DFT results

| Crystal | Symmetry | System | Method | Remark | Result | lab value |
|---|---|---|---|---|---|---|
| Ni3Pd2PtSi3 | Amm2 | V_Pd^{×}, 36-atom supercell, referenced to the pure elements | DFT-r2SCAN | doubtful: it includes the strain energy of another functional's geometry | energy of formation 1.59 eV | - |
| MoS3SeW | P3m1 | V_Se^{×}, calculated in a cell of 24 atoms | DFT-HSE06 | - | calculated largest Eg near the Fermi energy 1.054 eV; calculated gap between the highest occupied and lowest unoccupied levels 1.054 eV | - |
| Fe | Fm-3m | Cu substituting for Fe, 1 in 27 | DFT-PBEsol | doubtful: the cells may be in different spin or electronic states, so their differences needn't come from the stated change | a 3.434 Å; avg. dopant–NN distance (12 neighbors) 2.474 Å; change in average atomic volume 2.582 % | - |
| AlAs3Ga2 | Imm2 | Ge_Ga, substituted fraction x = 1/10 | DFT-PBEsol | - | a 4.038 Å; lattice constant b 12.10 Å; lattice constant c 5.702 Å; avg. dopant–NN distance (4 neighbors) 2.509 Å; change in average atomic volume 0.936 % | - |
| ZrHfC2 | R-3m | (10-10) surface, 5.7 Å film | PET-OMat-S (machine-learned potential) | - | surface energy 3.40 J m⁻² | - |
| Si6Ta2Ti | C222 | - | WC | - | calculated energy band gap 0.00 eV | - |
| Ge2SSe | P21/m | 2D form, layer number N = 1 | HSE06@PBE | - | calculated energy band gap 1.71 eV | bulk Ge2SSe (alloy, Pnma): band gap 1.38 eV (polarised absorption and photoreflectance) |
| GaSe | - | Ga_Se^{×} in a sheet, calculated in a cell of 36 atoms | DFT-PBEsol | - | net spin magnetic moment per cell 1 μ_B; maximum spin magnetic moment on a single atom 0.121 μ_B | - |
| CoCu2 | Fm-3m | (111) surface, film 9.6 angstroms in thickness | MACE-MPA-0 (machine-learned potential) | doubtful: the cells may differ in a second way, such as a distortion that only some of them made, so their differences needn't come from the stated change | surface energy 0.14 J m⁻² | - |
| MoW | P21/m | (001) surface, film 15.4 angstroms in thickness | DFT-r2SCAN | doubtful: it includes the strain energy of another functional's geometry | surface energy 3.62 J m⁻² | - |
| LaLiSb2 | P4/nmm | - | vdW-DF-cx | doubtful | density of states within about 0.2 eV of the Fermi energy 0.241 states/eV per atom | - |
| h-BN-type MgO | - | (11-20) surface, film 7.0 angstroms in thickness | HSE06@PBE | - | ionization energy 6.62 eV | MgO (Fm-3m): ionisation energy 6.7 eV (MIES) |
| BaPb | Cmcm | (010) surface, film 19.4 angstroms in thickness | DFT-PBE | - | surface energy 0.23 J m⁻² | - |
| Au2InSc | Fm-3m | (110) surface, film 9.5 angstroms in thickness | DFT-PBEsol | - | surface energy 1.13 J m⁻² | - |
| Cs2FI | R-3m | - | DFT-PBE | - | a 4.812 Å; lattice constant c 25.07 Å; density 4.080 g/cc; average nearest-neighbor distance 3.351 Å; minimum nearest-neighbour distance 3.205 Å | - |
| C2TaTi | R-3m | - | DFT-r2SCAN | - | density of states within about 0.4 eV of the Fermi energy 0.272 states/eV per atom | - |